DFT results

Within MACE-MPA-0 (machine-learned potential), VCrGaC in P3m1 (P3m1 order with 17% unlike pairs) is found to have a V/N of 11.6 Å³ per atom.
Within CHGNet 0.3.0 (machine-learned potential), LiSmPd2P2 in P-3m1 (-1.2% uniaxial strain along [1-100]) is found to have a V/N of 16.8 Å³ per atom.
Fe5CoRh2 in #139 was studied in hybrid DFT (HSE06), where its V/N equals 12.9 Å³ per atom.
CaMgPd2Si2 in P-3m1 (+0.5% uniaxial strain along [11-20]) was studied in DFT (r2SCAN), where its V/N equals 18.3 Å³ per atom.
Within DFT-PBEsol, WTi2Si2C5 in #160 (pressurized to 7.5 GPa) is found to have a V/N of 11.4 Å³ per atom.
MnIrCoAl in P4/nmm (+2.4% uniaxial strain along [001]) was studied in PET-OMat-S (machine-learned potential), where its V/N equals 13.1 Å³ per atom.
Within DFT-PBEsol, RuNi5 in #38 is found to have a V/N of 11.0 Å³ per atom.
C6H6S6 in #14 (pressurized to 6 GPa) was studied in MACE-MPA-0+D3(BJ) (machine-learned potential), where its V/N equals 11.3 Å³ per atom. In experiments on C6H6S6 (P21/c) at ambient pressure, the volume is 14.51 Å³/atom (293 K, diffraction).
NaCl in R3m (+1.5% biaxial strain in the (11-20) plane) was studied in PET-OMat-S+D3(BJ) (machine-learned potential), where its V/N equals 28.9 Å³ per atom. In experiments on unstrained NaCl (Fm-3m), the volume is 22.43 Å³/atom (298 K, diffraction).
tetragonal perovskite SrHfO3 (-0.75% uniaxial strain parallel to [110]) was studied in DFT-PBEsol, where its V/N equals 13.4 Å³ per atom.
Li2Y2SiS6 in Cc was studied in DFT (r2SCAN), where its V/N equals 22.1 Å³ per atom.
Re5Ga in #65 was studied in AM05, where its V/N equals 14.4 Å³ per atom.
InGa4P2N2Sb in Cm was studied in DFT-PBEsol, where its V/N equals 18.4 Å³ per atom.
Within SevenNet-l3i5 (machine-learned potential), Sc5FePd4 in P4/mmm is found to have a V/N of 17.6 Å³ per atom.
Within DFT-PBEsol, TiNb4 in #87 is found to have a V/N of 17.3 Å³ per atom.
Zn2AgGaSe4 in #38 was studied in DFT-PBEsol, where its V/N equals 23.8 Å³ per atom.
Within N12, SrZnBiF in #129 is found to have a V/N of 22.4 Å³ per atom.
Within r2SCAN+rVV10, CuRhNi2Al2 in #38 is found to have a V/N of 12.1 Å³ per atom.
Within hybrid DFT (HSE06), LiScTaCoCu2Al3 in #6 is found to have a V/N of 15.1 Å³ per atom.
Ti15Al6Bi2As in #69 was studied in PET-MAD-S 1.6 (machine-learned potential), where its V/N equals 17.0 Å³ per atom.
Within DFT (r2SCAN), CaScAl6 in #123 ((001) in-plane biaxial strain of +3%) is found to have a V/N of 19.1 Å³ per atom.
Ag12NiIn3 in #123 was studied in SevenNet-l3i5 (machine-learned potential), where its V/N equals 18.4 Å³ per atom.
Ga2InP3 in #156 was studied in GFN1-xTB (tight binding), where its V/N equals 23.4 Å³ per atom.
Within SevenNet-l3i5 (machine-learned potential), Sc4RhCo3 in P4/mmm is found to have a V/N of 15.7 Å³ per atom.
Within SevenNet-l3i5 (machine-learned potential), PbTaNbO6 in #2 (P-1 atomic arrangement with 33% mixed pairs) is found to have a V/N of 15.4 Å³ per atom.
Within MACE-MPA-0 (machine-learned potential), SrZrO3 in #167 is found to have a V/N of 14.4 Å³ per atom. Measurements on SrZrO3 (Pnma) find a volume of 13.79 Å³/atom (diffraction).
Within PET-OMat-S (machine-learned potential), In4NSb3 in I222 is found to have a V/N of 25.0 Å³ per atom.
RhBiSe in #198 ((111) in-plane biaxial strain of +1%) was studied in hybrid DFT (HSE06), where its V/N equals 21.0 Å³ per atom.
Within PET-OMAD-S (machine-learned potential), Al3N2As in #36 ((001) in-plane biaxial strain of +0.75%) is found to have a V/N of 13.6 Å³ per atom.
CsZnCdBO3Cl2 in #146 (pressurized to 1.5 GPa) was studied in PET-OMat-S+D3(BJ) (machine-learned potential), where its V/N equals 23.3 Å³ per atom.
CaPdSi2Ge in #107 was studied in r2SCAN+rVV10+SOC, where its V/N equals 18.2 Å³ per atom.
BaSn2Te3 in #164 (-1.2% uniaxial strain parallel to [0001]) was studied in DFT-PBEsol, where its V/N equals 34.5 Å³ per atom.